Simulation summary

Task: estimate the r²SCAN result for Zr2VFe3 (R-3m) (remark: doubtful).
Answer: lattice constant a 5.096 Å, lattice constant c 12.30 Å, density 7.221 g/cm³, mean distance to the nearest neighbour 2.668 Å, shortest distance from Fe to its first shell of neighbours 2.523 Å and longest distance from Fe to its first shell of neighbours 2.974 Å

Q: What does r²SCAN give for Ti2NbRh3 (P4/mmm)?
A: The lattice constant a is 2.950 Å, the lattice constant c is 10.37 Å, the density is 9.152 g/cm³ and the mean distance to the nearest neighbour is 2.653 Å.

Q: What does r²SCAN give for TiAg3Se4 (P-43m)?
A: The lattice constant a is 6.210 Å, the density is 4.767 g/cm³ and the mean distance to the nearest neighbour is 2.502 Å.

Task: estimate the r²SCAN result for SrHgSi (P63/mmc) (uniaxial strain ε = +0.8% along [0001]) (remark: doubtful: the k-mesh, or the interpolation on it, may be too coarse).
Answer: lattice constant a 4.484 Å, shortest distance from Hg to its first shell of neighbours 2.589 Å, longest distance from Hg to its first shell of neighbours 2.589 Å and mean transverse strain -0.110 %

Q: What does r²SCAN give for Bi2Te2Se (P21/m)?
A: The lattice constant a is 6.427 Å, the lattice constant b is 4.383 Å, the lattice constant c is 12.33 Å, the density is 7.321 g/cm³, the mean distance to the nearest neighbour is 2.907 Å and the β of the conventional cell is 100.8 °.
Experimentally, Bi2Te2Se (kawazulite, R-3m) has a density of 8.08 g/cm³ (calculated from X-ray cell).

Q: What does r²SCAN give for CoSi (P21/c)?
A: The lattice constant a is 4.317 Å, the lattice constant b is 4.337 Å, the lattice constant c is 5.139 Å, the density is 6.851 g/cm³, the mean distance to the nearest neighbour is 2.281 Å and the β of the conventional cell is 118.7 °.
Experiment gives CoSi (P213) a density of 6.57 g/cm³.

Task: estimate the PBEsol result for SrCaMgGa (F-43m).
Answer: lattice constant a 7.689 Å, density 3.239 g/cm³ and mean distance to the nearest neighbour 3.330 Å

Q: What does PBEsol give for YScIn2N4 (R3m) (uniaxial strain ε = -3% along [0001])?
A: The lattice constant a is 3.337 Å, the lattice constant c is 30.96 Å, the density is 7.002 g/cm³, the mean distance to the nearest neighbour is 2.298 Å, the shortest distance from Sc to its first shell of neighbours is 2.240 Å and the longest distance from Sc to its first shell of neighbours is 2.300 Å.

Q: What does r²SCAN give for Ba2CuO2F2 (I4/mmm)?
A: The lattice constant a is 3.909 Å, the lattice constant c is 14.64 Å, the density is 6.060 g/cm³ and the mean distance to the nearest neighbour is 2.386 Å.

Q: What does r²SCAN give for Zn3S2Se (R3m) (biaxially strained by +3% in the (0001) plane)?
A: The lattice constant a is 3.988 Å, the lattice constant c is 28.07 Å, the density is 4.372 g/cm³, the mean distance to the nearest neighbour is 2.369 Å, the shortest distance from Se to its first shell of neighbours is 2.448 Å and the longest distance from Se to its first shell of neighbours is 2.463 Å.

Task: estimate the HSE06 result for CLYC (Cs2LiYCl6).
Answer: lattice constant a 10.55 Å, density 3.251 g/cm³ and mean distance to the nearest neighbour 2.853 Å
Measurements on it find a = 10.486 Å (diffraction) and a density of 3.31 g/cm³.

Task: estimate the r²SCAN+D3(BJ) result for HfZrSnSe6 (P312) (biaxially strained by -0.5% in the (0001) plane).
Answer: lattice constant a 6.543 Å, lattice constant c 6.275 Å, density 6.155 g/cm³, mean distance to the nearest neighbour 2.679 Å, shortest distance from Zr to its first shell of neighbours 2.696 Å and longest distance from Zr to its first shell of neighbours 2.696 Å

Task: estimate the r²SCAN result for Nb5Ni (Cmmm) (biaxially strained by +2% in the (001) plane).
Answer: lattice constant a 4.663 Å, lattice constant b 13.58 Å, lattice constant c 3.238 Å, density 8.472 g/cm³, mean distance to the nearest neighbour 2.741 Å and shortest distance from Ni to its first shell of neighbours 2.736 Å

Task: estimate the r²SCAN result for AgInAt4 (I-4) (-1.6% biaxial strain in the (001) plane).
Answer: lattice constant a 6.567 Å, lattice constant c 12.67 Å, density 6.458 g/cm³, mean distance to the nearest neighbour 2.862 Å, shortest distance from In to its first shell of neighbours 2.850 Å and longest distance from In to its first shell of neighbours 2.850 Å

Task: estimate the r²SCAN result for WMo2 (P-1) (+3% biaxial strain in the (010) plane).
Answer: lattice constant a 2.823 Å, lattice constant b 5.133 Å, lattice constant c 7.076 Å, density 12.77 g/cm³, mean distance to the nearest neighbour 2.683 Å and shortest distance from Mo to its first shell of neighbours 2.681 Å

Task: estimate the r²SCAN result for CsAcTeSe (R3m) (uniaxial strain ε = +0.5% along [11-20]).
Answer: lattice constant a 4.737 Å, lattice constant c 26.40 Å, density 5.483 g/cm³, mean distance to the nearest neighbour 3.350 Å, shortest distance from Te to its first shell of neighbours 3.346 Å and longest distance from Te to its first shell of neighbours 3.349 Å

Q: What does r²SCAN give for Ga2Te5 (I4/m) (uniaxial strain ε = -2.4% along [001])?
A: The lattice constant a is 8.204 Å, the lattice constant c is 6.753 Å, the density is 5.681 g/cm³, the mean distance to the nearest neighbour is 2.698 Å, the shortest distance from Te to its first shell of neighbours is 2.641 Å and the longest distance from Te to its first shell of neighbours is 3.043 Å.
In experiments on unstrained Ga2Te5 (tetragonal, I4/m), a = 7.913, c = 6.848 Å and the density is 5.85 g/cm³.

Task: estimate the r²SCAN result for ZnIn2TiO6 (R3) (uniaxial strain ε = -3% along [0001]).
Answer: lattice constant a 5.343 Å, lattice constant c 13.77 Å, density 6.419 g/cm³, mean distance to the nearest neighbour 1.973 Å, shortest distance from Zn to its first shell of neighbours 1.986 Å and longest distance from Zn to its first shell of neighbours 1.986 Å

Q: What does r²SCAN give for KCaI2Br (P1) (biaxially strained by +2% in the (001) plane)?
A: The lattice constant a is 8.039 Å, the lattice constant b is 8.162 Å, the lattice constant c is 8.760 Å, the density is 3.187 g/cm³, the mean distance to the nearest neighbour is 3.091 Å and the shortest distance from Ca to its first shell of neighbours is 2.934 Å.

Q: What does HSE06+D3 give for BSe (R-3m)?
A: The lattice constant a is 3.234 Å, the lattice constant c is 21.71 Å, the density is 4.550 g/cm³ and the mean distance to the nearest neighbour is 1.881 Å.

Task: estimate the r²SCAN result for ZnTiO3 (P-1) (biaxially strained by +2% in the (001) plane).
Answer: lattice constant a 5.568 Å, lattice constant b 5.603 Å, lattice constant c 5.689 Å, density 3.729 g/cm³, mean distance to the nearest neighbour 1.848 Å and shortest distance from O to its first shell of neighbours 1.758 Å
When unstrained ZnTiO3 (R-3) is measured, the density is 5.16 g/cm³.

Q: What does r²SCAN give for La2O2Se (P-3m1) (at 1 GPa)?
A: The lattice constant a is 4.075 Å, the lattice constant c is 7.143 Å, the density is 6.285 g/cm³, the mean distance to the nearest neighbour is 2.546 Å, the shortest distance from O to its first shell of neighbours is 2.401 Å and the longest distance from O to its first shell of neighbours is 2.435 Å.
As measured, La2O2Se (P-3m1) at ambient pressure has a = 4.07, c = 7.124 Å (diffraction).

Task: estimate the r²SCAN result for MgCd3S2Se2 (R-3m).
Answer: lattice constant a 3.896 Å, lattice constant c 38.31 Å, density 5.774 g/cm³ and mean distance to the nearest neighbour 2.742 Å

Task: estimate the r²SCAN result for Ni2B (I4/mcm) (at 8 GPa).
Answer: lattice constant a 4.888 Å, lattice constant c 4.167 Å, density 8.553 g/cm³, mean distance to the nearest neighbour 2.092 Å and mean distance from the Ni site to its 15 nearest neighbours 2.423 Å
In experiments on Ni2B (I4/mcm) at ambient pressure, a = 4.99 Å and the density is 7.9 g/cm³ (298 K).